Calculated properties

Task: estimate the PBE result for gallium phosphide ((001) biaxial strain, ε∥ = -3%, ε⊥ = 0).
Answer: εs 12
Experiment gives unstrained GaP (cubic, F-43m) a static permittivity of 11.1.

Task: estimate the PBEsol result for NaSi2N3 [Cmc2_1].
Answer: εs 8

Task: estimate the r2SCAN result for BaSrO2 [R-3m].
Answer: εs 29

Task: estimate the r2SCAN result for ScInAl2N4 [P3m1].
Answer: εs 11

Task: estimate the PBE result for GaAlAs2 [P3m1] (remark: doubtful).
Answer: εs 14

Q: What does PBEsol give for hexagonal lanthanum bromide [P6_3/m] ((0001) biaxial strain, ε = +2.4%)?
A: The εs is 10.

Task: estimate the PBE result for MgZnO2 [R-3m].
Answer: εs 18

Task: estimate the PBE result for cubic perovskite rubidium zinc fluoride [Pm-3m] ((110) biaxial strain, ε = +2%).
Answer: εs 10

Task: estimate the LDA result for Al2PAs [R3m].
Answer: εs 11

Task: estimate the LDA result for cesium auride [Pm-3m] (remark: doubtful).
Answer: εs 10

Task: estimate the PBE result for Al3GaS6 [R3].
Answer: εs 19

Q: What does PBEsol give for wurtzite AlN [P63mc]?
A: The εs is 9.
In the lab, it shows a static permittivity of 8.8 (298 K).

Task: estimate the PBE result for LaScO3 [P3m1].
Answer: εs 26
Experiment gives LaScO3 (Pnma) a static permittivity of 30 (298 K).

Q: What does PBEsol give for Cu2AlGaO4 [P-3m1]?
A: The εs is 10.

Task: estimate the PBEsol result for cesium silver antimony chloride double perovskite [Fm-3m] ((001) biaxial strain, ε = +3%).
Answer: εs 18

Q: What does PBE give for rutile magnesium fluoride?
A: The εs is 6.
Measurements on it find a static permittivity of 5.5.

Task: estimate the PBE+D3(BJ) result for SnO2 [P63mc] (+3% biaxial strain in the (0001) plane) (remark: doubtful).
Answer: εs 11
As measured, unstrained SnO2 (cassiterite, P42/mnm) has a static permittivity of 14 (natural mineral, dielectric-liquid separation method).

Task: estimate the PBE+D3(BJ) result for cadmium chloride [R-3m] ((0001) biaxial strain, ε∥ = +2%, ε⊥ = 0).
Answer: εs 7

Q: What does PBEsol give for Ag2InScO4 [P-3m1]?
A: The εs is 11.

Q: What does PBE give for ZnCdTe2 [P-4m2] (remark: doubtful)?
A: The εs is 13.

Q: What does r2SCAN give for HfSiC2 [P3m1] ((11-20) biaxial strain, ε = -1.5%) (remark: doubtful)?
A: The εs is 16.

Task: estimate the PBEsol result for orthorhombic magnesium silicon nitride.
Answer: εs 9
As measured, it has a static permittivity of 9.5 (powder).

Task: estimate the PBE result for In2GaAlO6 [P-6m2] ((0001) biaxial strain, ε = +0.5%).
Answer: εs 12

Task: estimate the PBE result for HgMg3S3Se [P3m1] (remark: doubtful).
Answer: εs 10

Q: What does PBEsol give for zinc-blende ZnS [F-43m] (+2.25% shear strain between [001] and [110])?
A: The εs is 9.
In the lab, ZnS (sphalerite, F-43m) shows a static permittivity of 8.32 (single crystal, clamped (constant strain)).

Q: What does PBE+D3(BJ) give for Al2SeS [P-6m2]?
A: The εs is 8.

Q: What does PBEsol give for pyrite-type CdS2?
A: The εs is 14.

Q: What does PBEsol give for HfPtSi [F-43m] (using the TiPtSi cell parameters)?
A: The εs is 18.

Q: What does PBEsol give for 2H-zinc selenide ((0001) biaxial strain, ε = +2%) (remark: doubtful)?
A: The εs is 10.
When unstrained ZnSe (phase not stated) is measured, the static permittivity is 9.12 (298 K, eps11, clamped and unclamped equal, at 10 kHz).

Task: estimate the PBE+D3(BJ) result for 2H-lead iodide ((0001) biaxial strain, ε = -2.25%).
Answer: εs 15
Experiment gives unstrained PbI2 (P-3m1) a static permittivity of 20.8 (at 0.5-1 MHz).

Q: What does PBEsol give for Zn2SSe [P-4m2] ((100) biaxial strain, ε = +3%) (remark: doubtful)?
A: The εs is 10.

Q: What does r2SCAN give for half-Heusler TiPtSn?
A: The εs is 24.